Calculated properties

Task: estimate the DFT (r2SCAN) result for Gd1 Mn3 Ti2 (P4/mmm) (remark: not the ground state; doubtful).
Answer: elastic constant C13 43.75 GPa, elastic constant C33 125.2 GPa, elastic constant C44 35.67 GPa, largest spin moment on one atom 7.123 μB, Poisson's ratio (Hill average) 0.265 and longitudinal speed of sound in a polycrystal 4.162 km/s

Task: estimate the HSE06+D3(BJ) result for ordered Hf0.6Zr0.4S1.2Se0.8 (P3m1).
Answer: elastic constant C13 11.65 GPa, elastic constant C33 56.74 GPa, elastic constant C44 16.74 GPa and Poisson's ratio (Hill average) 0.209

Task: estimate the DFT-PBEsol result for Al2 Mg1 O6 Ti1 (R3).
Answer: elastic constant C13 109.3 GPa, elastic constant C33 342.6 GPa, elastic constant C44 101.9 GPa, Poisson's ratio (Hill average) 0.276, longitudinal speed of sound in a polycrystal 9.428 km/s and transverse speed of sound in a polycrystal 5.245 km/s

Task: estimate the DFT-PBEsol result for Ca1 Ir2 O6 (P-31m).
Answer: elastic constant C13 67.37 GPa, elastic constant C33 91.48 GPa, elastic constant C44 41.81 GPa, largest spin moment on one atom 0.459 μB, Poisson's ratio (Hill average) 0.323 and longitudinal speed of sound in a polycrystal 4.572 km/s

Task: estimate the DFT-PBEsol result for Ag2GaBS4 (I-4).
Answer: elastic constant C13 73.06 GPa, elastic constant C33 101.3 GPa, elastic constant C44 21.76 GPa, Poisson's ratio (Hill average) 0.376, longitudinal speed of sound in a polycrystal 4.919 km/s and transverse speed of sound in a polycrystal 2.193 km/s

Q: What does rVV10 give for Mo1 O6 Si1 Sn2 (R3)?
A: The elastic constant C13 is 16.37 GPa, the elastic constant C33 is 29.58 GPa, the elastic constant C44 is 14.60 GPa and the Poisson's ratio (Hill average) is 0.331.

Task: estimate the DFT-PBEsol result for TiPb2O6 (P-31m).
Answer: elastic constant C13 121.8 GPa, elastic constant C33 196.9 GPa, elastic constant C44 102.0 GPa, Poisson's ratio (Hill average) 0.302, longitudinal speed of sound in a polycrystal 5.694 km/s and transverse speed of sound in a polycrystal 3.034 km/s

Task: estimate the DFT-PBEsol result for Mg6 O7 Zn1 (R-3m).
Answer: elastic constant C13 74.94 GPa, elastic constant C33 344.2 GPa, elastic constant C44 99.62 GPa, Poisson's ratio (Hill average) 0.220, longitudinal speed of sound in a polycrystal 8.789 km/s and transverse speed of sound in a polycrystal 5.266 km/s

Q: What does DFT-PBEsol give for Ca1 Co1 Cu2 O4 (P4/mmm)?
A: The elastic constant C13 is 22.41 GPa, the elastic constant C33 is 78.67 GPa, the elastic constant C44 is 14.74 GPa, the largest spin moment on one atom is 1.214 μB and the Poisson's ratio (Hill average) is 0.330.

Task: estimate the DFT-PBEsol result for Ba1 Mn1 P1 (P4/nmm).
Answer: elastic constant C13 14.07 GPa, elastic constant C33 36.51 GPa, elastic constant C44 3.72 GPa, largest spin moment on one atom 1.522 μB and Poisson's ratio (Hill average) 0.300

Q: What does DFT (LDA) give for Be1 Sb2 Si1 (I-42d)?
A: The elastic constant C13 is 44.04 GPa, the elastic constant C33 is 109.1 GPa, the elastic constant C44 is 53.06 GPa, the Poisson's ratio (Hill average) is 0.229, the longitudinal speed of sound in a polycrystal is 5.003 km/s and the transverse speed of sound in a polycrystal is 2.965 km/s.

Q: What does rVV10 give for CrGa2Te4 (P-3m1)?
A: The elastic constant C13 is 18.38 GPa, the elastic constant C33 is 59.44 GPa, the elastic constant C44 is 9.03 GPa, the largest spin moment on one atom is 3.429 μB and the Poisson's ratio (Hill average) is 0.320.

Q: What does DFT-PBEsol give for LaPdMnGe2 (I-4m2)?
A: The elastic constant C13 is 84.14 GPa, the elastic constant C33 is 156.7 GPa, the elastic constant C44 is 59.34 GPa, the largest spin moment on one atom is 3.363 μB, the Poisson's ratio (Hill average) is 0.294 and the longitudinal speed of sound in a polycrystal is 4.702 km/s.

Task: estimate the DFT-PBEsol result for Co5 Mn1 Pd2 (I4/mmm).
Answer: elastic constant C13 158.9 GPa, elastic constant C33 271.4 GPa, elastic constant C44 147.4 GPa, largest spin moment on one atom 3.109 μB, Poisson's ratio (Hill average) 0.287 and longitudinal speed of sound in a polycrystal 5.826 km/s

Q: What does DFT-PBEsol give for In1 Mo2 O8 Tl1 (P-3m1)?
A: The elastic constant C13 is 20.36 GPa, the elastic constant C33 is 36.89 GPa, the elastic constant C44 is 10.67 GPa, the Poisson's ratio (Hill average) is 0.320, the longitudinal speed of sound in a polycrystal is 3.419 km/s and the transverse speed of sound in a polycrystal is 1.759 km/s.

Task: estimate the DFT (LDA) result for Cu1 Ir1 (P4/nmm).
Answer: elastic constant C13 225.5 GPa, elastic constant C33 292.4 GPa, elastic constant C44 164.5 GPa, Poisson's ratio (Hill average) 0.303, longitudinal speed of sound in a polycrystal 5.068 km/s and transverse speed of sound in a polycrystal 2.693 km/s

Q: What does DFT (LDA) give for Au1 Ga1 S2 (R-3m)?
A: The elastic constant C13 is 64.35 GPa, the elastic constant C33 is 354.0 GPa, the elastic constant C44 is 8.25 GPa and the Poisson's ratio (Hill average) is 0.379.

Task: estimate the DFT-PBEsol result for C6 Cr1 Mo1 Si4 (P3m1).
Answer: elastic constant C13 101.5 GPa, elastic constant C33 448.6 GPa, elastic constant C44 86.06 GPa, largest spin moment on one atom 1.674 μB, Poisson's ratio (Hill average) 0.266 and longitudinal speed of sound in a polycrystal 9.394 km/s

Task: estimate the DFT-PBEsol result for VPd2Ag (P4/mmm).
Answer: elastic constant C13 140.7 GPa, elastic constant C33 244.3 GPa, elastic constant C44 83.52 GPa, Poisson's ratio (Hill average) 0.332, longitudinal speed of sound in a polycrystal 5.039 km/s and transverse speed of sound in a polycrystal 2.529 km/s

Task: estimate the DFT-PBEsol result for MgHgO2 (R-3m).
Answer: elastic constant C13 57.33 GPa, elastic constant C33 411.5 GPa, elastic constant C44 5.23 GPa and Poisson's ratio (Hill average) 0.370

Task: estimate the DFT-PBEsol result for Li6OTe2 (P-3m1).
Answer: elastic constant C13 20.66 GPa, elastic constant C33 52.66 GPa, elastic constant C44 25.96 GPa, Poisson's ratio (Hill average) 0.244, longitudinal speed of sound in a polycrystal 4.283 km/s and transverse speed of sound in a polycrystal 2.493 km/s

Task: estimate the DFT-PBEsol result for Cu2 In1 N1 (R-3m).
Answer: elastic constant C13 85.95 GPa, elastic constant C33 133.3 GPa, elastic constant C44 29.66 GPa, Drude plasma energy (mean over directions) 6.571 eV, Drude plasma energy (in the basal plane) 7.388 eV and resistivity times mean free path, ρλ (mean over directions) 8.579 10⁻¹⁶ Ω m²

Task: estimate the DFT (r2SCAN) result for trigonal BaSi2.
Answer: elastic constant C13 28.66 GPa, elastic constant C33 85.08 GPa, elastic constant C44 51.06 GPa, Poisson's ratio (Hill average) 0.202, longitudinal speed of sound in a polycrystal 5.118 km/s and transverse speed of sound in a polycrystal 3.128 km/s
Experimentally, BaSi2 (Pnma) has a longitudinal speed of sound of 4.1 km/s (measured sound velocity).

Task: estimate the DFT-PBEsol result for MgBeZn2Te4 (P3m1).
Answer: elastic constant C13 27.09 GPa, elastic constant C33 99.77 GPa, elastic constant C44 15.58 GPa, Poisson's ratio (Hill average) 0.310, longitudinal speed of sound in a polycrystal 3.848 km/s and transverse speed of sound in a polycrystal 2.020 km/s